First-principles data

## LaIrCo2 (C2/m)
optB86b-vdW results
net magnetic moment μ: 0.47 μB/atom

## Li2O (Pnma), -0.5% uniaxial strain along [010]
r²SCAN results
lowest zone-center optical phonon frequency (negative if imaginary): 159.8 cm⁻¹
mean clamped-ion dielectric constant: 2.867
directionally averaged long-wavelength refractive index: 1.693
expt.: unstrained Li2O (Fm-3m): electronic permittivity 2.68 (infrared reflectivity); unstrained Li2O (antifluorite (C1), Fm-3m): refractive index 1.644 (at 589 nm)

## TaNbP2O10 (Amm2, No. 38)
HISS results
remark: without LO-TO splitting
top zone-centre optical mode: 1153 cm⁻¹

## RbCs5P2 (P3m1, No. 156)
r²SCAN+rVV10 results
remark: doubtful: the gap is so narrow that the bands may be crossed or inverted
calculated electronic band gap: 0.07 eV